Experimentally, Mg0.5Zn0.5O (alloy, P63mc) has a band gap of 4.5 eV (film). HSE06@PBE predicts that ordered Mg$_{0.5}$Zn$_{0.5}$O (Pmc2$_1$, orthorhombic) (+1.5% shear strain between [001] and [100]) has a theoretical smallest direct gap of 3.860 eV. MS2 predicts that Bi$_2$PbSn (P3m1, trigonal) (+1.5% biaxial strain in the (0001) plane) has a density of states within about 0.2 eV of the Fermi level of 0.299 states/eV per atom. PBE predicts that InGaN2 (P3m1) (+0.5% biaxial strain in the (10-10) plane) has an energy relative to the unstrained cell of 0.536 meV/atom and a mean in-plane stress, positive in tension of 1.347 GPa. RPBE predicts that LaSi$_8$Sr$_3$ (R32, rhombohedral) has a theoretical band gap of 0.00 eV. LDA gives N$_2$SZr$_2$ (P6$_3$/mmc, hexagonal) (-3% uniaxial strain along [1-100]) (remark: without LO-TO splitting) a highest zone-center phonon of 638 cm⁻¹. CHGNet 0.3.0+D3(BJ) (machine-learned potential) gives ordered Cd$_{0.25}$Mg$_{0.5}$Zn$_{0.25}$Te (P$\bar{4}$2m, tetragonal) (-1% uniaxial strain along [100]) a volume of 32.1 Å³ per atom. PBE+rVV10L predicts that CoNiRuTa (F$\bar{4}$3m, cubic) has a formation energy of -0.03 eV per atom. PBE predicts that ordered K$_{0.75}$Rb$_{0.25}$F (Cmmm, orthorhombic) has a formation energy of -2.69 eV per atom. PBE predicts that BiPb (R$\bar{3}$m, rhombohedral) has a volume of 32.2 Å³ per atom. LDA gives HfO$_2$ (P4$_2$/mnm, tetragonal) (on the lattice of TiO2) a mean distance to the nearest neighbour of 1.930 Å and a mean distance from the Hf site to its 6 nearest neighbours of 1.943 Å. PBEsol predicts that ordered GaP$_{0.4}$As$_{0.4}$Sb$_{0.2}$ (Cm, monoclinic) (+2% biaxial strain in the (001) plane, other dimensions held) has a theoretical smallest direct gap of 0.277 eV. PBE gives Mg2Pb (Fm-3m) (remark: without LO-TO splitting) a highest zone-center phonon of 194 cm⁻¹.